Simulation summary

PBE+D3(BJ) predicts that WPF (space group P-6m2) (at 3 GPa) has a volume of 14 Å³/atom.

SevenNet-l3i5 (machine-learned potential) gives Fe4Co3 (space group R3) (at 2.5 GPa) a volume of 11 Å³/atom.

DFT (r2SCAN) predicts that Ruddlesden–Popper Sr3Ir2O7 (space group Ccce) has a volume of 13 Å³/atom.

DFT (PBEsol) gives Ca3AsSb (space group Pm-3m) (-1.2% strain applied along the [110] axis) a volume of 32 Å³/atom.

DFT (PBE) predicts that GaAl6P7 (space group R3m) has a volume of 21 Å³/atom.

PET-MAD-S 1.6 (machine-learned potential) predicts that wurtzite GaSb (space group P63mc) has a volume of 29 Å³/atom.

PET-OMat-S+D3(BJ) (machine-learned potential) predicts that PbZnI4 (space group P3m1) has a volume of 36 Å³/atom.

DFT (r2SCAN) predicts that TiTaCoAl5 (space group P4/mmm) has a volume of 15 Å³/atom.

PET-OMat-S+D3(BJ) (machine-learned potential) gives ordered GaSe0.25S0.75 (space group P3m1) (under biaxial strain of +0.5% in the (0001) plane) a volume of 22 Å³/atom.

CHGNet 0.3.0 (machine-learned potential) gives InAlPSb (space group R3m) (under biaxial strain of -2% in the (0001) plane) (remark: doubtful: it relaxed to a cell whose proportions differ from the given one's by over 8%) a volume of 26 Å³/atom.

DFT (PBEsol) predicts that CoNiSi4 (space group P4/mmm) (-0.8% strain applied along the [100] axis) has a volume of 13 Å³/atom.

DFT (PBEsol) gives NiPt (space group P-6m2) a volume of 13 Å³/atom.

DFT (r2SCAN) gives trimagnesium diarsenide (Mg3As2) (space group Pn-3m) (under biaxial strain of +1.6% in the (001) plane) a volume of 24 Å³/atom. Measurements on unstrained Mg3As2 (Pn-3m) find a volume of 22.70 Å³/atom (diffraction).

rev-vdW-DF2 gives PbZnTiO4 (space group I4mm) a volume of 13 Å³/atom.

PET-MAD-S 1.6 (machine-learned potential) predicts that Hf3Nb2O10 (space group I4/mmm) (under biaxial strain of -2.4% in the (001) plane) has a volume of 10 Å³/atom.

MACE-MPA-0 (machine-learned potential) predicts that A-type dipraseodymium trioxide (under biaxial strain of +2% in the (10-10) plane) has a volume of 16 Å³/atom. As measured, unstrained Pr2O3 (P321) has a volume of 15.40 Å³/atom (diffraction).